Within HSE06, PtPdNi2Si2 in P4mm is found to have an elastic stiffness coefficient c33 of 391.1 GPa, an elastic stiffness coefficient c44 of 92.59 GPa, a Poisson's ratio (Hill) of 0.334, a polycrystalline longitudinal elastic wave velocity vl of 5.591 km s⁻¹, an isotropic aggregate VS of 2.795 km s⁻¹ and a θD^el of 402.4 K.
Within MS0, γ′-trinickel aluminide ((001) plane strained biaxially by +1.6%) is found to have a density of states N(E) averaged over approximately EF ± 0.2 eV of 0.382 states/eV per atom, a mean magnitude of the group velocity on the Fermi surface of 3.517 10⁵ m/s, a degree of spin polarisation around EF of -47.90 %, a maximum site-projected spin moment of 0.409 μ_B, a strain energy of 5.847 meV per atom and a mean in-plane stress (negative in compression) of 4.494 GPa. When unstrained Ni3Al (cubic Cu3Au type (L1_2), Pm-3m) is measured, the ordered moment is 0.075 μB (for Ni, magnetisation).
Within r2SCAN, KLaPbF6 in P3 is found to have a formation energy per atom of -3.54 eV per atom.
Within HSE06, Ti5Ta in P-62m is found to have a min. optical phonon freq. at Γ (imag. as negative) of 71.30 cm⁻¹.
Within r2SCAN+D3(BJ), AuSeO3 in P-1 is found to have a Hill-averaged shear modulus GH of 12.46 GPa, a polycrystalline Young's modulus (Hill) of 32.19 GPa and a Poisson's ratio (Hill) of 0.292.
Within r2SCAN, PtPbSbO6 in P312 is found to have a density of states N(E) averaged over approximately EF ± 0.2 eV of 0.326 states/eV per atom.
MnAgAu2S4 in I-42m was studied in r2SCAN, where its density of states N(E) averaged over approximately EF ± 0.4 eV equals 0.563 states/eV per atom, its degree of spin polarisation around EF equals 40.97 %, its highest zone-center phonon frequency of the computed cell equals 344.5 cm⁻¹ and its maximum site-projected spin moment equals 3.300 μ_B.
BaRu2Sn2 in I4/mmm was studied in SevenNet-l3i5 (machine-learned potential), where its elastic stiffness coefficient c44 equals 12.32 GPa, its Poisson's ratio (Hill) equals 0.399, its polycrystalline longitudinal elastic wave velocity vl equals 3.605 km s⁻¹, its isotropic aggregate VS equals 1.475 km s⁻¹ and its θD^el equals 171.8 K.
Sc3C2 in P-3m1 was studied in r2SCAN, where its unit-cell edge length a equals 3.366 Å, its c equals 8.483 Å, its ρ equals 3.170 g/cm^3 and its mean nearest-neighbor separation equals 2.242 Å.
Within HISS, MgScPdNi in F-43m (remark: without LO-TO splitting) is found to have a top zone-centre optical mode of 286 cm⁻¹.
Co2Fe in C2/c was studied in PBEsol, where its density of states N(E) averaged over approximately EF ± 0.2 eV equals 1.119 states/eV per atom, its degree of spin polarisation around EF equals -46.51 % and its maximum site-projected spin moment equals 2.515 μ_B.
Within HSE06, CdZnGeO4 in Imma (fixed CdZnSnO4 cell) is found to have a calculated band-gap energy of 1.88 eV.
TaPtSi in P63mc was studied in PET-OMat-S (machine-learned potential), where its Hill-averaged shear modulus GH equals 56.70 GPa, its polycrystalline Young's modulus (Hill) equals 155.0 GPa, its elastic stiffness coefficient c11 equals 291.8 GPa, its elastic stiffness coefficient c12 equals 194.6 GPa, its elastic stiffness coefficient c13 equals 141.3 GPa and its elastic stiffness coefficient c33 equals 235.7 GPa.
Within LAK, AgSbSe in Pnma is found to have a calculated band-gap energy of 0.40 eV.
Within r2SCAN, Ba2GaTaO6 in Fm-3m is found to have a min. optical phonon freq. at Γ (imag. as negative) of 131.9 cm⁻¹, an average high-frequency dielectric constant of 4.493, an orientationally averaged refractive index in the long-wavelength limit of 2.120 and a linear birefringence (e-ray index minus o-ray index) of 0.000.
Ta3W2 in R-3m was studied in PBEsol (remark: without LO-TO splitting), where its top zone-centre optical mode equals 188 cm⁻¹.